First-principles data

bcc elemental sodium was studied in DFT-PBEsol, where its density of states within about 0.4 eV of the Fermi level equals 0.485 states/eV per atom.
Experimentally, Ni (Fm-3m) has an ordered moment of 0.6 μB (for Ni, reduced to saturation at 0 K). nickel was studied in hybrid DFT (HSE06) (remark: doubtful: the cells may be in different spin or electronic states, so their differences needn't come from the stated change), where its density of states within about 0.4 eV of the Fermi level equals 0.661 states/eV per atom, its spin polarisation near the Fermi level equals -77.05 % and its largest spin moment on one atom equals 0.961 μB.
the (11-20) Ge$_{4}$NiPd$_{2}$ surface (R-3m, rhombohedral) (3.9-Å-thick slab) was studied in hybrid DFT (HSE06) (remark: doubtful: it includes the strain energy of another functional's geometry), where its surface energy equals 0.97 J/m2.
Within PBEsol+DMFT, the point defect Va$_{Ge}$ (q = 0) in Ge$_{2}$Mn$_{6}$P (P-62m, hexagonal) (27 atoms/cell) is found to have a largest lasting moment of a d shell in the paramagnet of 3.227 μB and a largest instantaneous moment of a d shell of 3.446 μB.
The point defect Ga$_{Zn}$ (9-fold site) in PtY$_{2}$Zn$_{5}$ (P2$_{1}$/m, monoclinic) (1-in-20 replacement) was studied in DFT (r2SCAN), where its lattice constant a equals 4.134 Å, its lattice constant b equals 8.893 Å, its lattice constant c equals 8.277 Å, its mean distance from the doped site to its 9 nearest neighbours equals 2.779 Å and its change in volume per atom equals 0.104 %.
Within DFT (r2SCAN), a neutral Sc vacancy in Sc4FeRh3 (I4/mmm) (32-atom cell) is found to have a mean outward shift of the defect site's first shell of neighbours of -0.044 Å and a largest shift of a host atom of 0.249 Å.
Within hybrid DFT (HSE06), the point defect P$_{Al}$ (q = 0) (site 1 of 2) in Al$_{3}$As$_{5}$Ga$_{3}$P (Pmm2, orthorhombic) (24 atoms/cell) is found to have a calculated widest gap near the Fermi level of 0.545 eV and a calculated gap between filled and empty levels of 0.114 eV.
Within DFT (r2SCAN), the (110) GeNb$_{8}$ surface (Fmmm, orthorhombic) (8.3-Å-thick slab) is found to have a mean distance to the nearest neighbour of 2.660 Å, a distance between the film's outermost nuclei of 7.125 Å and a shortest distance between two atoms of 2.557 Å.
the (010) AlAs$_{2}$Ga$_{2}$P surface (Imm2, orthorhombic) (5.9-Å-thick slab) was studied in DFT (LDA) (remark: doubtful: it includes the strain energy of another functional's geometry), where its surface energy equals 0.85 J/m2.
As measured, MgMoO4 (C2/m) has a refractive index of 1.84 (powder, at 589 nm, greatest principal value, grain immersion in white light). beta-magnesium molybdate was studied in rSCAN, where its onset of strong absorption (10 per μm) equals 4.358 eV, its reflectance at 589 nm equals 12.60 %, its refractive index at 589 nm equals 2.100, its extinction coefficient at 589 nm equals 0.000, its refractive index at 193 nm equals 2.062 and its extinction coefficient at 193 nm equals 0.724.
Within LDA+SOC, Ti3IrRhIn3 (P-6) is found to have a density of states within about 0.4 eV of the Fermi level of 0.643 states/eV per atom.
The point defect W$_{Zr}$ in Bi$_{2}$FeSc$_{3}$Zr$_{3}$ (P-62m, hexagonal) (16.7% W-doped) was studied in HSE12s+SOC (remark: doubtful: the cells may differ in a second way, such as a distortion that only some of them made, so their differences needn't come from the stated change), where its density of states within about 0.4 eV of the Fermi level equals 0.587 states/eV per atom.
The point defect Va$_{Pd}$ (q = 0) in PdYb (Pm-3m, cubic) (32-atom cell, Pd-rich growth conditions) was studied in SevenNet-0 (machine-learned potential), where its formation energy equals 1.49 eV.
Within DFT (r2SCAN), the (100) surface of YNbSi (P4/nmm) (9.9 Å film) is found to have a mean distance to the nearest neighbour of 2.760 Å, a distance between the film's outermost nuclei of 8.041 Å and a shortest distance between two atoms of 2.633 Å.
Within DFT-PBEsol, the (100) surface of BaNd2CoO5 (Immm) (3.7 Å film) is found to have a magnetic moment of 0.92 μB/atom.
Within hybrid DFT (HSE06), LaP$_{2}$Sb (Cm, monoclinic) (remark: doubtful) is found to have a calculated gap between filled and empty levels of 0.105 eV.
the (001) CoNi$_{5}$ surface (P2/m, monoclinic) (6.0-Å-thick slab) was studied in vdW-DF-cx, where its magnetic moment equals 0.84 μB/atom.
Within r2SCAN+D3(BJ), SSe$_{2}$Y$_{2}$ (R3m, rhombohedral) is found to have a hole mass (harmonic mean over directions) of 1.008 m_e.
K$_{2}$N$_{6}$NiO$_{12}$Pb (Fm-3, cubic) was studied in TASK, where its largest spin moment on one atom equals 1.483 μB.
HfRu$_{3}$Sc$_{2}$ (P4/mmm, tetragonal) was studied in MACE-MPA-0 (machine-learned potential), where its lowest optical phonon at the zone centre (negative if imaginary) equals 77.13 cm⁻¹.
The (010) surface of Cd2Zn3Se2Te3 (Cm) (8.6 Å film) was studied in DFT (r2SCAN), where its electron affinity equals 3.65 eV.
A neutral Cu-on-Zr antisite (site 2 of 2) in ZrCuGa (Imm2) (24-atom cell, from the pure elements) was studied in MACE-MPA-0 (machine-learned potential), where its formation energy equals 1.85 eV.
Within DFT (r2SCAN), Au$_{2}$O$_{8}$SSe (P-4, tetragonal) (remark: doubtful: the average over energy may be far from the value at the Fermi level itself, and can even change the other way) is found to have a density of states within about 0.4 eV of the Fermi level of 0.439 states/eV per atom.
Within HSEsol, the (111) L12 Ni$_{3}$Pt surface (Pm-3m, cubic) (6.2-Å-thick slab) (remark: doubtful: it includes the strain energy of another functional's geometry) is found to have a surface energy of 1.35 J/m2.